Simulation summary

MnSe (manganese selenide) in R3̄m, #166; MACE-MPA-0 (machine-learned potential); volume 20.1 Å^3/atom; vs observed: MnSe (P63mc): volume 24.70 Å³/atom (diffraction)
α-nickel(II) sulfide; DFT-PBE; volume 13.4 Å^3/atom; vs observed: volume 13.60 Å³/atom (diffraction)
Ga3AlN2P2 in Cmm2, +2.4% biaxial strain in the (001) plane; DFT (r2SCAN); theoretical bandgap energy 0.16 eV
LuCuPF in R3m, #160; DFT-PBE; volume 15.7 Å^3/atom
BiGaSe₂Te, isolated sheet; DFT (LDA) (remark: doubtful); ionization potential (IP) 5.85 eV
CSiO4 in I41md; mBJ; electron band mass 0.49 mₑ
w-aluminum nitride, (101̄0) in-plane biaxial strain of -0.8%; DFT-PBEsol; volume 10.3 Å^3/atom; vs observed: unstrained AlN (P63mc): volume 10.43 Å³/atom (diffraction)
MoSn₃S₈ (molybdenum tin sulfide) in R3̄m, #166, (112̄0) in-plane biaxial strain of -3.6%; DFT-PBE; total magnetic moment per atom 0.16 μ_B/atom
ZrMo₃N₄ (zirconium molybdenum nitride) in Cmmm, #65; DFT-PBE; calculated density 8.530 g/cm³; average nearest-neighbor distance ⟨dNN⟩ 2.162 Å; a 5.779 Å; unit-cell edge length b 8.686 Å; unit-cell parameter c 3.375 Å; average distance from the Mo site to its 6 nearest neighbors 2.192 Å
PdPtSe₂S₂, isolated sheet, +0.75% uniaxial strain along the shortest lattice vector; HSE06@PBE; theoretical bandgap energy 2.09 eV
Y₃TiO₆ (yttrium titanium oxide) in P6̄2m, #189, (0001) in-plane biaxial strain of -1%; HSE03; maximum site-projected spin moment 0.740 μB
ZrSe₂ (zirconium diselenide) in I4₁/amd, #141; HSE03; theoretical bandgap energy 0.30 eV; vs observed: ZrSe2 (P-3m1): band gap 1.12 eV (single crystal, optical absorption)
Hf₂Ti₆CN₃ in C2/m, #12; DFT (r2SCAN); a 10.14 Å; unit-cell edge length b 6.226 Å; unit-cell parameter c 5.061 Å; calculated density 7.264 g/cm³; average nearest-neighbor distance ⟨dNN⟩ 2.114 Å; lattice angle β of the conventional cell 92.20 deg
In₄N₃P in P3m1, #156; PBE+D3; volume 17.9 Å^3/atom
hcp titanium, +1% [11̄00] uniaxial strain; PET-OMAD-S (machine-learned potential); volume 16.8 Å^3/atom; vs observed: unstrained Ti (P63/mmc): volume 17.66 Å³/atom (diffraction)
Pt-Zn-Al-Sn compound Pt₃Zn₃AlSn in Amm2, #38, at p = 6 GPa; MACE-MPA-0 (machine-learned potential); volume 15.1 Å^3/atom
LaBiAl₂O₆ (lanthanum bismuth aluminum oxide) in P4₂/mcm, #132, at p = 8 GPa; DFT-PBEsol; hole effective mass (harmonic mean over directions) 0.803 mₑ
Sr₂YInSe₅ (strontium yttrium indium selenide) in Cmc2₁, #36; DFT-PBEsol; hole effective mass (harmonic mean over directions) 0.519 mₑ
MoTe₂ (molybdenum ditelluride), isolated sheet, under an in-plane biaxial strain of +1%; LAK; ionization potential (IP) 4.97 eV
Ni₄Pt₂Si₃ (nickel platinum silicide) in Amm2, #38, -0.5% [010] uniaxial strain; DFT-PBE; density of states within about 0.2 eV of the Fermi energy 0.241 states/eV per atom; elastic strain energy 0.133 meV/atom; uniaxial stress (tension positive) -0.738 GPa
In₂GaAlO₆ (indium gallium aluminum oxide) in P6̄m2, #187, (0001) in-plane biaxial strain of -1%; DFT (r2SCAN); wavenumber of the lowest-lying optical phonon at the Brillouin zone centre (negative if imaginary) 90.89 cm^-1
W₂MoO₉ (tungsten molybdenum oxide) in Cmmm, #65, -1% [100] uniaxial strain; DFT-PBE (remark: doubtful: the gap is so narrow that the bands may be inverted); hole effective mass (harmonic mean over directions) 1.889 mₑ
SiGe in P3̄m1, #164; GFN1-xTB (tight binding); volume 23.1 Å^3/atom
TaNbO₅ (tantalum niobium oxide) in P2/m, #10; DFT (LDA); volume 13.5 Å^3/atom
In₃Al₃N₅P in P3m1, #156, (0001) in-plane biaxial strain of +0.75%; DFT (r2SCAN); volume 14.6 Å^3/atom
alpha-quartz silica, +2% [112̄0] uniaxial strain; DFT-PBE; electron band mass 0.58 mₑ; vs observed: SiO2 (amorphous): electron mass 0.5 m_e (film, tunnelling effective mass, thermally grown thin oxide, Fowler-Nordheim tunnelling)
Ca₂BiNbO₆ (calcium bismuth niobium oxide) in Amm2, #38, in the Pb₂BiNbO₆ lattice; DFT-PBE; theoretical bandgap energy 1.99 eV
ZnZrN2 in Ima2; DFT-PBEsol (remark: doubtful); hole effective mass (harmonic mean over directions) 0.774 mₑ
LiZnPS₄ (lithium zinc thiophosphate) in I4̄, #82, at p = 0.5 GPa; DFT-PBE; static dielectric constant 7.8
SnSi₂O₆ in C2, #5, +2.4% biaxial strain parallel to (100), zero out-of-plane strain; DFT-PBEsol; elastic strain energy 2.401 meV/atom; ⟨σ∥⟩ (tension positive) 1.475 GPa
Mg₃As₂ (magnesium arsenide) in Pn3̄m, #224; DFT-PBE (remark: doubtful); ⟨ε∞⟩ 10.59; orientationally averaged refractive index in the long-wavelength limit 3.254
Co-Fe-Al compound Co₂FeAl in Fm3̄m, #225, +0.5% [001] uniaxial strain; WC; mean Fermi velocity ⟨vF⟩ 6.182 10⁵ m/s; maximum site-projected spin moment 2.759 μB; vs observed: CoFe0.5Al0.5 (Pm-3m): ordered moment 2.68 μB (film, 10 nm, for Fe, 300 K, XMCD sum rules)